Simulation summary

DFT (r2SCAN) gives ordered Al$_{0.625}$Ga$_{0.375}$P$_{0.5}$As$_{0.5}$ (space group Cm) a shear sound speed (polycrystalline) of 3.595 km s⁻¹ and a Debye temperature (elastic) of 422.6 K. MACE-MPA-0 (machine-learned potential) predicts that YMnNiP$_2$ (space group I-4m2) (remark: without LO-TO splitting) has a top zone-centre optical mode of 296 1/cm. DFT (r2SCAN) gives Hg$_3$Zn$_4$Te$_7$ (space group Cm) a shear sound speed (polycrystalline) of 1.712 km s⁻¹ and a Debye temperature (elastic) of 180.9 K. SCAN+rVV10 gives PbS$_2$ (space group I4/mcm) a computed band-gap energy of 0.2 eV. rVV10 predicts that C4H8N10O8 (space group P-1) (remark: doubtful) has a m$_e$* of 4.45 m_0. DFT (PBEsol) predicts that CoAlGe (space group I-4m2) has an average volume per atom of 14 A^3/atom. MS1 gives CsInMo$_2$O$_8$ (space group P-3m1) (+2.4% strain along [11-20], no Poisson relaxation) a computed band-gap energy of 4.6 eV. rev-vdW-DF2 gives Ga3As2Sb (space group Immm) (on the lattice of In3As2Sb) a DOS within ~0.2 eV of E$_F$ of 0.653 states/eV per atom. rev-vdW-DF2 predicts that TeAsI (space group P21/m) has a m$_e$* of 0.20 m_0. LAK gives Sn5Ge3O8 (space group P4mm) (+2.4% biaxial strain in the (001) plane) a computed lowest direct bandgap of 1.678 eV. r2SCAN+D3(BJ) gives ordered Ti$_{0.5}$Zr$_{0.5}$SeTe (space group C2/m) an enthalpy of formation of -1.2 eV per atom. PBEsol+U gives a 2D slab of PuI$_3$ an ionization energy of 5.8 eV. DFT (r2SCAN) gives Au2AgCo2Zn2 (space group C2/m) a speed of sound (longitudinal, polycrystalline) of 3.910 km s⁻¹, a shear sound speed (polycrystalline) of 1.785 km s⁻¹ and a Debye temperature (elastic) of 245.3 K. hybrid DFT (HSE06) gives RaSr$_2$Cd$_6$As$_6$ (space group P-31m) (remark: doubtful: it includes the strain energy of another functional's geometry) an enthalpy of formation of -0.7 eV per atom. hybrid DFT (HSE06) gives Mg$_4$Nb$_2$Se$_9$ (space group P6$_3$/m) a computed band-gap energy of 1.8 eV. GFN1-xTB (tight binding) predicts that ordered Ga$_{0.25}$Al$_{0.75}$As (space group R3m) (-3% biaxial (0001) strain at constant perpendicular cell length) has a strain energy per atom of 21.21 meV per atom and an average in-plane normal stress (+ tensile, − compressive) of -5.491 GPa. AM05 predicts that LaNiO$_6$Br (space group P312) (parallel spins) has a largest single-site spin moment (m$_{max}$) of 1.472 μB. r2SCAN+D3(BJ) gives IrCuAl2 (space group Cmme) a DOS within ~0.2 eV of E$_F$ of 0.074 states/eV per atom. DFT (r2SCAN) predicts that Y3SiN (space group Pm-3m) has an incompressibility of 101 GPa. DFT-LDA predicts that ZrGa$_3$ (space group I4/mmm) has a DOS within ~0.2 eV of E$_F$ of 0.271 states/eV per atom and a Fermi velocity averaged over the Fermi surface of 7.418 10⁵ m/s. DFT (r2SCAN) predicts that Ba$_2$LaNbO$_6$ (space group C2/m) has a G$_{VRH}$ of 44.17 GPa, a Young's modulus E in the Hill approximation of 119.0 GPa, a Poisson's ratio (Hill) of 0.347, a speed of sound (longitudinal, polycrystalline) of 5.518 km s⁻¹ and a shear sound speed (polycrystalline) of 2.671 km s⁻¹. B3LYP gives KSrSiO3F (space group P-6m2) a computed band-gap energy of 4.9 eV. PET-MAD-S 1.6 (machine-learned potential) predicts that 6H-Ba$_4$Ta$_2$O$_9$ (space group P6$_3$/m) (uniaxially strained by +1.2% along [1-100]) has an average volume per atom of 18 A^3/atom. In the lab, unstrained Ba4Ta2O9 (P63/m) shows a volume of 17.83 Å³/atom (diffraction). rev-vdW-DF2 predicts that Ge2BiSc3Te8 (space group Pm) (+0.5% uniaxial strain along [010]) has an average volume per atom of 30 A^3/atom. hybrid DFT (HSE06) predicts that open-framework Si (Si24) (uniaxially strained by +0.8% along [001]) has a computed band-gap energy of 1.1 eV. In experiments on unstrained Si (Si24, orthorhombic, Cmcm), the band gap is 1.3 eV (direct, approximate value). AM05 gives CaAlBr$_6$ (space group Fm-3m) an average volume per atom of 37 A^3/atom. r2SCAN+D3(BJ) predicts that C10H18 (space group P21/c) (at 1 GPa) has an average volume per atom of 7 A^3/atom. In experiments on C10H18 (P21/c) at ambient pressure, the volume is 7.68 Å³/atom (100 K, diffraction). hybrid DFT (HSE06) predicts that Zr$_2$VAl$_3$ (space group R-3m) (magnetic moments reversed on every other (10-10) plane) has a total magnetic moment per atom of 0.0 μ_B/atom. OFR2 predicts that YB$_{12}$ (space group Fm-3m) has an average volume per atom of 8 A^3/atom. Experimentally, it has a volume of 8.11 Å³/atom (diffraction). r2SCAN+rVV10 predicts that Al4InP2Sb3 (space group Imm2) (+0.75% uniaxial strain along [001]) has a m$_e$* of 0.38 m_0. DFT (PBEsol) predicts that SrCu$_3$Ge$_4$O$_{12}$ (space group Im-3) has a total magnetic moment per atom of 0.1 μ_B/atom. DFT (r2SCAN) gives CaZnSb$_2$ (space group I4/mmm) an incompressibility of 44 GPa.